- ScInN2 (space group P3m1), -1% biaxial strain in the (0001) plane: PET-MAD-S 1.6 (machine-learned potential) cell volume per atom 15 Å^3/atom
- zinc-blende InP, pressure: 6 GPa: PBEsol harmonic average of the effective mass of holes over crystal directions 0.160 m₀ [measured: InP (F-43m) at ambient pressure: hole mass 0.64 m_e]
- Ca2NH (space group R-3m): PBEsol on HSE06 bands+SOC isotropic average of the electron mobility at T = 300 K 89.64 cm²/(V s), μn (⊥ c, T = 300 K) 91.69 cm²/(V s), c-axis electron mobility μn (300 K) 85.56 cm²/(V s)
- ScYAl₂N₄ (space group R3m, No. 160): PBEsol (remark: doubtful: the gap is so narrow that the bands may be inverted) harmonic average of the effective mass of holes over crystal directions 0.408 m₀
- delafossite PtCoO₂: WC density of states within about 0.2 eV of the Fermi energy 0.190 states/eV per atom, ⟨vF⟩ 5.905 10⁵ m/s
- KNaF2 (space group P4/mmm): PBEsol cell volume per atom 16 Å^3/atom
- B1 YS: SevenNet-0 (machine-learned potential) cell volume per atom 21 Å^3/atom [measured: volume 20.65 Å³/atom (diffraction)]
- ZrHg₃ (space group Pm3̄m, No. 221): LDA softest optical mode frequency at q = 0 (negative if unstable) 61.34 cm⁻¹
- rock-salt RbBr, pressure: 4.5 GPa: PBE (remark: doubtful) αV/3 (300 K) 13.96 ppm/°C, Grüneisen constant γ at 300 K 1.136 [measured: RbBr (Fm-3m) at ambient pressure: linear thermal expansion coefficient 37.6 10⁻⁶/K (300 K); RbBr (NaCl structure, Fm-3m) at ambient pressure: Grüneisen parameter 1.43 (298 K, thermal expansion data)]
- TiSi₂C₃ (space group I4̄m2, No. 119), ε_biax = +3% in the (001) plane: PBEsol c13 128.1 GPa, c33 261.1 GPa, c44 86.90 GPa, ΔE vs. the undeformed cell 19.50 meV atom⁻¹, ⟨σ∥⟩ (tension positive) 9.061 GPa, Poisson's ratio νH in the Hill approximation 0.283
- ScRh (space group R3̄m, No. 166): PBEsol B0 154 GPa
- TiRuNiSi2 (space group I-4m2): LDA density of states within about 0.2 eV of the Fermi energy 0.565 states/eV per atom
- BaCd₃F₈ (space group Pm3̄m, No. 221): PBEsol static relative permittivity 9
- B2 YZn (space group Pm3̄m, No. 221): r²SCAN cell volume per atom 23 Å^3/atom [measured: volume 22.90 Å³/atom (diffraction)]
- ordered Cs₀.₅K₀.₅I (space group P4/mmm, No. 123): PBEsol B0 11 GPa
- α-LiAlO₂, ε_biax = +0.8% in the (112̄0) plane: PBEsol (remark: doubtful) harmonic average of the effective mass of holes over crystal directions 1.717 m₀